Computed values

1. LiAg$_{3}$O$_{2}$ (Ibam, no. 72), neutral Li$_{\mathrm{Ag}}$ center (8-fold site), supercell size: 24 atoms: DFT-PBE mean outward shift of the defect site's first shell of neighbours -0.231 Å, largest shift of a host atom 0.235 Å
2. AuAgI$_{2}$(11$\bar{2}$0) surface (R3m, no. 160), 9.1-Å-thick slab: revPBE (remark: doubtful: the cells may differ in a second way, such as a distortion that only some of them made, so their differences needn't come from the stated change) ionization potential 5.63 eV
3. ScAl$_{2}$Ga$_{3}$As$_{6}$ (P31m, no. 157): DFT-PBEsol volume 23.6 Å³/atom
4. ZnSiCl$_{6}$(10$\bar{1}$0) surface (R$\bar{3}$, no. 148), 5.3-Å-thick slab: DFT-PBE (remark: doubtful: the cells may differ in a second way, such as a distortion that only some of them made, so their differences needn't come from the stated change) surface energy -0.37 J/m2
5. Pt2Si (P-62m), (10-10) surface, 11.2 Å film: DFT-PBEsol surface energy 1.75 J/m2
6. TaMo$_{3}$S$_{8}$ (P$\bar{6}$m2, no. 187), Re$_{\mathrm{Mo}}$ center (site 1 of 2), site fraction 1/9: r2SCAN+rVV10 (remark: doubtful: it includes the strain energy of another functional's geometry) substitution energy 1.70 eV
7. NiGaS$_{2}$Br$_{2}$ (Pmm2, no. 25): DFT (LDA) (remark: doubtful) magnetic moment 0.00 μB/atom
8. BiSbSeTe$_{2}$ (R3m, no. 160): PBE+D3(BJ) bulk modulus 40 GPa
9. BAs (P3m1, no. 156), sheet, number of layers: 3: HSE06@PBE computed band gap 1.01 eV [measured: bulk BAs (cubic (zinc blende), F-43m): band gap 1.82 eV (single crystal, 300 K, UV-visible absorption)]
10. orthorhombic RuB$_{2}$(100) surface, 4.3-Å-thick slab: DFT-r2SCAN surface energy 2.86 J/m2
11. SbTe$_{2}$ (P$\bar{3}$m1, no. 164), Pb$_{\mathrm{Sb}}$ center, site fraction 1/9: DFT (LDA) density of states within about 0.4 eV of the Fermi level 0.583 states/eV per atom
12. cubic BP(110) surface, 9.6-Å-thick slab: DFT-PBE computed band gap 0.50 eV [measured: bulk BP (F-43m): band gap 2.0 eV (298 K)]
13. ordered BaSe$_{0.75}$S$_{1.25}$ (P1, no. 1): DFT (LDA) density 4.576 g/cm³, mean distance to the nearest neighbour 2.524 Å, lattice constant a 4.702 Å, lattice constant b 8.994 Å, lattice constant c 9.150 Å, mean distance from Se to its nearest neighbour 2.277 Å
14. HfO2 (Pca21), (100) surface, 10.6 Å film: DFT-PBE ionization potential 7.01 eV
15. Ga3Al2Sb5 (R3m): LAK (remark: doubtful: it includes the strain energy of another functional's geometry) formation energy -0.25 eV/atom
16. Tl$_{3}$As$_{5}$O$_{9}$ (P31m, no. 157), sheet, layer number N = 1: rev-vdW-DF2 mean distance to the nearest neighbour 1.924 Å, height between the outermost atoms 3.137 Å, lattice constant a 8.247 Å
17. In4P3As (R-3m), neutral O interstitial, 32-atom cell, from the pure elements: r2SCAN+rVV10 (remark: doubtful: it includes the strain energy of another functional's geometry) formation energy -2.12 eV
18. C$_{5}$Si$_{7}$ (P3m1, no. 156): AM05 density of states within about 0.4 eV of the Fermi level 0.181 states/eV per atom
19. Ag$_{3}$Cd$_{3}$Sn$_{2}$ (Pmm2, no. 25), Ga$_{\mathrm{Sn}}$ center (12-fold site), 25% Ga doping: DFT-PBEsol (remark: doubtful) lattice constant a 4.712 Å, lattice constant c 5.623 Å
20. BaPbSr$_{2}$Ti$_{4}$O$_{12}$ (P4/mmm, no. 123): AM05 (remark: doubtful: it includes the strain energy of another functional's geometry) formation energy -2.92 eV/atom
21. VNbMo2O10 (P4mm), neutral O vacancy (next to 1 V), 28-atom cell: DFT-PBE mean outward shift of the defect site's first shell of neighbours 0.816 Å, largest shift of a host atom 0.816 Å
22. RuIr3O8 (C2/m), N substituting for O (site 3 of 3), 6.25% N: DFT-r2SCAN density of states within about 0.4 eV of the Fermi level 0.441 states/eV per atom
23. Pt$_{6}$GaSn (P4/mmm, no. 123): DFT-PBEsol density of states within about 0.4 eV of the Fermi level 0.451 states/eV per atom
24. MgO(110) surface (F$\bar{4}$3m, no. 216), 21.2-Å-thick slab: HSE06+D3(BJ) electron affinity 2.14 eV [measured: MgO (rocksalt, Fm-3m): electron affinity 0.85 eV (300 K)]